DFT results

Mg5ZnO6 (space group Cmmm), P = 12 GPa by DFT (PBEsol) -> distance from magnesium to the furthest atom in its first coordination sphere 2.076 Å, relative volume change -6.148 %
AgHgI2 (space group P3m1) by PBE+SOC -> volume per atom 41.8 Å^3/atom
zinc-blende cadmium monoxide, biaxially strained by +2% in the (110) plane, cell otherwise fixed by DFT (PBEsol) -> softest optical mode frequency at q = 0 (negative if unstable) 306.2 1/cm
Hf2TaC3 (space group P-3m1), in the unit cell of Hf2ZrC3 by revPBE -> DOS near E_F (about ±0.2 eV) 0.234 states/eV per atom
SrSnP (space group P4/nmm) by DFT (PBEsol) -> E_f -0.77 eV per atom
GaAl2As3 (space group Cm), Cm configuration, 39% heteroatomic pairs by DFT (r2SCAN) -> volume per atom 22.8 Å^3/atom
Ba2Mn2OSe2F2 (space group I4/mmm), spin-unpolarized by PBE+U (remark: doubtful: it includes the strain energy of another functional's geometry) -> E − E_FM (FM-initialized reference) 3852 meV per Mn atom
orthorhombic SiS2 (space group Ibam) by GW (G₀W₀@PBE) -> calculated bandgap 4.37 eV
ordered Sn0.5Ge0.5Se (space group Pmn21), -2.25% (010) biaxial strain by rev-vdW-DF2 -> distance from tin to the furthest atom in its first coordination sphere 2.800 Å, ε_zz (z normal to the (010) plane) 1.085 %
SnGeO2Te2 (space group Cmmm) by SevenNet-0 (machine-learned potential) -> K_0 65 GPa
AuNi2 (space group I4/mmm), spins alternating (100) planes by DFT (PBEsol) (remark: doubtful) -> DOS near E_F (about ±0.4 eV) 1.465 states/eV per atom
Sr2TiNbO6 (space group P4/mmm) by rSCAN -> E_f -3.27 eV per atom
ordered InTe0.5S0.5 (space group P4/mmm) by PW91 -> DOS near E_F (about ±0.2 eV) 0.482 states/eV per atom
ReSeTe, atomically thin sheet by PET-OMat-S (machine-learned potential) (remark: without LO-TO splitting) -> highest optical phonon frequency at Γ 244 1/cm
HfZrO4 (space group I-4m2), +1.5% shear strain between [110] and [001] by HSE06+D3(BJ)-ATM -> calculated bandgap 5.72 eV
open-framework elemental silicon (Si24) by DFT (PBEsol) -> softest optical mode frequency at q = 0 (negative if unstable) 54.76 1/cm
BiTaCl8 (space group P2) by PET-OMat-S+D3(BJ) (machine-learned potential) (remark: without LO-TO splitting) -> highest optical phonon frequency at Γ 396 1/cm
GeSiCSn (space group P3m1), P = 3 GPa by rev-vdW-DF2 -> DOS near E_F (about ±0.2 eV) 0.182 states/eV per atom
ThCN (space group C2/m), +1% (100) biaxial strain by DFT (PBEsol) (remark: doubtful: the cell isn't fully relaxed) -> softest optical mode frequency at q = 0 (negative if unstable) 94.89 1/cm, mean high-frequency relative permittivity 7.539, isotropically averaged refractive index n(λ → ∞) 2.746
Al8C3N4 (space group R-3m), P = 10 GPa by DFT (PBE) -> calculated bandgap 0.00 eV
tellurium(II) iodide (space group P42/mnm), P = 2 GPa by PBE+D3+SOC -> volume per atom 40.0 Å^3/atom
α-cristobalite SiO2 (space group P43212), at 7.5 GPa by DFT (PBEsol) -> volume per atom 11.2 Å^3/atom [experiment: SiO2 (P41212) at ambient pressure: volume 14.11 Å³/atom (10 K, diffraction)]
ZrTe2 (space group P-3m1) by DFT (PBEsol) -> DOS near E_F (about ±0.2 eV) 0.345 states/eV per atom
InCuAl2O4 (space group P-6m2) by SevenNet-l3i5 (machine-learned potential) -> E_f -2.08 eV per atom